How well do first-principles methods describe NaUO4 (R-3m)?

Lattice constant c
- lab: 17.66 Å (diffraction)
- calculated, GGA-PBEsol: 17.76 Å
- calculated, r²SCAN: 17.51 Å

Lattice constant a
- lab: 3.954 Å (diffraction)
- calculated, GGA-PBEsol: 3.937 Å
- calculated, r²SCAN: 3.978 Å

Volume
- lab: 13.28 Å³/atom (diffraction)
- calculated, OFR2: 13.13 Å³/atom
- calculated, r2SCAN+SOC: 13.21 Å³/atom
- calculated, LDA: 12.63 Å³/atom
- calculated, HSE06: 13.39 Å³/atom
- calculated, HSE12s: 13.19 Å³/atom
- calculated, r²SCAN: 13.33 Å³/atom
- calculated, SevenNet-l3i5 (machine-learned potential): 13.93 Å³/atom
- calculated, GGA-PBEsol: 13.29 Å³/atom
- calculated, rVV10+SOC: 13.5 Å³/atom
- calculated, MS-PBEl: 13.83 Å³/atom